First-principles data

neodymium orthoferrite (NdFeO3) [Pnma, no. 62] | r²SCAN+U (remark: 4f moments left out) | spin moment of Fe 3.93 μB [observed: ordered moment = 4.6 μB (orthorhombic perovskite, for Fe, neutron diffraction)]
orthorhombic YFeO3 [Pnma] | PBE0 | spin moment of Fe 3.98 μB
HoFeO3 [Pnma] | PBE+D3 (remark: 4f moments left out) | spin moment of Fe 3.50 μB [observed: ordered moment = 4.6 μB (for Fe, neutron diffraction)]
Fe2As [P4/nmm] | vdW-DF-cx | spin moment of Fe 2.07 μB [observed: ordered moment = 1.28 μB (Cu2Sb type, for Fe, site M(I))]
PrFe4P12 [Im-3] | revPBE (remark: 4f moments left out) | spin moment of Fe 0.00 μB
Fe2VSn [Fm-3m] | HSE06+D3 | spin moment of Fe 2.63 μB | spin moment of V 0.00 μB
olivine lithium iron phosphate | B3LYP | spin moment of Fe 3.44 μB [observed: ordered moment = 4.09 μB (for Fe)]
spinel iron chromium sulfide | r²SCAN0 | spin moment of Fe 3.51 μB | spin moment of Cr 2.83 μB [observed: ordered moment = 4.2 μB (powder, for Fe, neutron diffraction), ordered moment = 2.64 μB (cubic spinel, for Cr, 4 K, neutron powder diffraction)]